DFT results

wurtzite magnesium telluride, under an applied pressure of 2 GPa by HSE06@PBE → calculated lowest direct bandgap 3.539 eV; vs expt.: MgTe (β, wurtzite, P63mc) at ambient pressure: band gap 3.49 eV (direct)
AsCu3 (Pm-3m) by r2SCAN+SOC → calculated bandgap energy 0.0 eV
MoS2Se2Sn (Cm) by LDA → N(E) within ~0.2 eV of EF 0.354 states/eV per atom
GaLi2O4V (P2/m) by PBE → formation energy from the elements -2.1 eV/atom
Cu2Sc (I4/mmm), +0.8% (001) biaxial strain by PBE → cell parameter a 3.341 Å, unit-cell edge length c 8.311 Å, D_calc 6.160 g/cm^3, avg. NN distance rNN 2.708 Å, distance from scandium to the closest atom in its first coordination shell 2.729 Å, longest Sc–neighbour distance in the first coordination sphere 2.760 Å
PtSiZr (Pnma) by PBE → cell parameter a 6.652 Å, lattice constant b 3.924 Å, unit-cell edge length c 7.609 Å, D_calc 10.51 g/cm^3, avg. NN distance rNN 2.588 Å, distance from zirconium to the closest atom in its first coordination shell 2.774 Å; vs expt.: a = 6.597, b = 3.902, c = 7.539 Å (quoted from experiment, on the paper's own axes)
GeBi2Te4, sheet by WC (remark: doubtful) → EA 4.2 eV
WVS2Te2, sheet by r2SCAN (remark: doubtful) → WF 4.6 eV
Hf2ZrTiO8 (C222), +0.5% biaxial strain in the (001) plane by PBEsol (remark: doubtful) → hole effective mass (harmonic mean over directions) 2.795 m0
SrCu2O2 (I41/amd), +0.8% biaxial strain in the (001) plane by PBE → low-frequency dielectric constant 17
S4Se2Zr3 (P3m1) by rev-vdW-DF2 → D_calc 4.434 g/cm^3, avg. NN distance rNN 2.594 Å, cell parameter a 3.691 Å, unit-cell edge length c 17.78 Å, mean distance d_avg of the 6 nearest atoms from the Zr site 2.610 Å
tetragonal bismuth oxybromide (P4/nmm), uniaxial strain ∥ [100]: +1.5% by LDA → E(ε) − E(0) 1.175 meV per atom, uniaxial tensile stress (negative in compression) 1.296 GPa
C2ScTa (R-3m) by PBEsol → formation energy from the elements -0.8 eV/atom
BiPd (Cmc21), -0.8% biaxial strain in the (100) plane by PBEsol → longest Bi–neighbour distance in the first coordination sphere 3.211 Å, (100) out-of-plane strain 1.178 %
ordered Sr0.5Ca0.5Fe2O4 (Imm2) by r2SCAN → maximum spin magnetic moment on a single atom 3.840 μ_B
Pd6GeSi2 (P-62m), +1% uniaxial strain along [11-20] by PBEsol → V/N 14 Å³ per atom